Crystal, Space group, System, Theory, Result, lab value
V3GeN, Cmcm, -, r2SCAN meta-GGA, compression modulus 210 GPa, -
Gd2Cu2Sn intermetallic, "P4/mbm, No. 127", -, r2SCAN meta-GGA, D_calc 8.67 g cm⁻³; E_compound − E_competing phases 63 meV/atom; E_coh 4.28 eV atom⁻¹; density of states at the Fermi level 0.42 per eV per atom, -
BaPd2Sn, Pmmn, -, r2SCAN+rVV10, formation energy per atom -0.75 eV atom⁻¹, -
SmAg2Zn3, P6/mmm, -, "phonons alone in r2SCAN, at 300 K", r2SCAN electron mean free path at 300 K 6.4 nm, -
Ti2WIn, P4/mmm, -, r2SCAN meta-GGA, formation energy per atom -0.22 eV atom⁻¹, -
magnesium nickel oxide Mg3NiO4, "Pm-3m, No. 221", -, r2SCAN meta-GGA, formation energy per atom -2.54 eV atom⁻¹, -
Ga2Cu2Te3Se(11-1) slab, "C2, No. 5", -, r2SCAN+rVV10, surface energy γ 0.50 J m⁻², -
Ga2MgSiN4, "Pmn21, No. 31", -, HISS, calculated HISS band gap 5.35 eV; calculated difference between the lowest direct and fundamental band gaps (E_dir − Eg) in HISS 0.08 eV, -
Bi2Ge3Te6, "R3m, No. 160", -, r2SCAN+rVV10, volume per atom 30.5 Å^3/atom, volume 28.37 Å³/atom (diffraction)
Cd5Te4S, "R3m, No. 160", -, "AMSET without the carriers' screening of phonons (r2SCAN's bands fitted to HSE06's, with spin-orbit coupling)", "AMSET hole drift mobility at T = 900 K 15 cm²/Vs; AMSET power factor S²σ at optimal hole doping at 900 K 8.1 μW/(cm K²); Seebeck coefficient calculated with AMSET at 900 K and a hole concentration of 10¹⁹ cm⁻³ 347 μV/K; ZT_max (p-type, T = 900 K, κph assumed) 0.37; hole mobility μh at 900 K along the second-highest-mobility axis (AMSET) 22 cm²/Vs; 1/τ_POP (holes, pure crystal, 900 K) 176.6 per ps", -
Li2CuSn2, I41/amd, (103) surface, r2SCAN+rVV10, work function 3.66 eV, -
zabuyelite (Li2CO3), "C2/c, No. 15", (10-2) slab, r2SCAN meta-GGA, surface energy γ 0.35 J m⁻², -
TaMo3, Pm-3n, (211) surface, r2SCAN meta-GGA, work function 4.24 eV, -
lanthanum zinc iodide La5ZnI4, "I4/m, No. 87", -, r2SCAN+rVV10, modulus of elasticity in shear 14 GPa; Young's modulus 38 GPa, -
mercury tungsten oxide Hg2W3O8, "P63mc, No. 186", "temperature: 300, mass of: Hg, mass: 24.3", "Boltzmann equation in r2SCAN+U, with Hg's mass set to 24.3", "κC/(κP + κC) at T = 300 K (phonon BTE, r2SCAN+U, mass substitution on one element) 7.31 %; four-phonon scattering fraction for heat-carrying phonons at 300 K (BTE, r2SCAN+U, one element's mass changed) 8.9 %; phonon mean free path at 50% cumulative lattice thermal conductivity at 300 K (BTE, r2SCAN+U, one element's mass changed) 46.6 nm; a-axis lattice thermal conductivity at 300 K (BTE, r2SCAN+U, atomic mass of one element modified) 6.32 W/mK; b-axis κL at 300 K (r2SCAN+U, phonon BTE, one element's mass altered) 6.32 W/mK; lattice thermal conductivity along the c axis at 300 K (BTE, r2SCAN+U, one element's mass altered) 2.68 W/mK", -
ZnGa2GeN4, Pmn21, -, DD-r2SCANH with spin-orbit coupling, calculated band-gap energy 3.69 eV, "ZnGa2GeN4 (alloy, P63mc): band gap 3.02 eV"
Zr4Cu3 intermetallic, "I4/mmm, No. 139", (100) slab, r2SCAN meta-GGA, work function 3.93 eV, -
Y3Co4 intermetallic, "C2/m, No. 12", "double counting: fixed, bands: r2scan, kelvin: 600, wavelength: 5000", "r2SCAN+DMFT at 600 K with a fixed double counting, paramagnetic, from the conductivity under 0.5 eV", DMFT plasma frequency from the optical conductivity below 0.5 eV 3.41 eV, -
ZnAg2SiSe4, "Pc, No. 7", -, r2SCAN meta-GGA, volume per atom 24.2 Å^3/atom, -
LiTiPt2 intermetallic, "I4/mmm, No. 139", -, r2SCAN meta-GGA, modulus of elasticity in shear 75 GPa; Young's modulus 198 GPa, -
calcium ferrite-type Al2MgO4, "Pnma, No. 62", -, "PBEsol, at 300 K with vibrations", V(300 K) from PBEsol including phonons 8.74 Å^3/atom, Al2MgO4 (Fd-3m): volume 9.42 Å³/atom (diffraction)
chromium titanium oxide Cr2TiO5, "Cmcm, No. 63", -, "r2SCAN+U, Reuss's bound at 300 K", Reuss-averaged bulk modulus at 300 K from r2SCAN with a Hubbard U correction 182.9 GPa, -
La5Sn2Bi2 intermetallic, "Cmce, No. 64", -, r2SCAN meta-GGA, calculated band-gap energy 0.00 eV, -
Ga2O3, C2/m, temperature: 300, "Boltzmann equation in PET-MAD, on a structure that the potential relaxed and DFT didn't", "coherence fraction κC/κL at 300 K (MLIP, BTE) 1.86 %; fraction of the scattering of heat-carrying phonons arising from four-phonon (4ph) processes at 300 K in a Boltzmann transport calculation with a machine learning interatomic potential (MLIP) 4.9 %; cutoff MFP giving half of the total lattice thermal conductivity at 300 K by the BTE with a machine-learned force field 61.0 nm; lattice thermal conductivity κa at 300 K (Boltzmann transport, ML potential) 12.41 W/mK; lattice thermal conductivity κb at 300 K from BTE calculations with an ML potential 21.08 W/mK; κL along c at 300 K (MLIP-BTE) 16.58 W/mK", "Ga2O3 (β, C2/m): thermal conductivity 0.2 W/(cm K)"
stannite GaZn2CuSe4, -, -, r2SCAN meta-GGA, modulus of elasticity in shear 31 GPa; Young's modulus 81 GPa, -
Ho11Ni4Al9 intermetallic, "Cmmm, No. 65", -, r2SCAN meta-GGA, bulk resistivity at room temperature 54.4 uOhm cm, -
MgB, R-3m, -, r2SCAN meta-GGA, modulus of elasticity in shear 65 GPa; Young's modulus 159 GPa, -
Tb2Al intermetallic, "Pnma, No. 62", (010) slab, r2SCAN meta-GGA, work function 3.47 eV, -
Al3CuP2Se2, "P-4m2, No. 115", -, "a thermal average over PBEsol's bands (fitted to HSE06's, with spin-orbit coupling)", conductivity effective mass of holes from the HSE06 band structure 1.044 m₀, -
α-V2Sr2O7, "P-1, No. 2", -, "r2SCAN with the gap of HSE06, with independent particles", film k at 193 nm 0.83; thin-film refractive index (n) at λ = 193 nm 2.14, -
V6Mo, R-3, (41-50) surface, r2SCAN meta-GGA, work function 4.17 eV, -
Sc2TaOs3 intermetallic, "Cmmm, No. 65", (010) slab, r2SCAN meta-GGA, work function 4.15 eV, -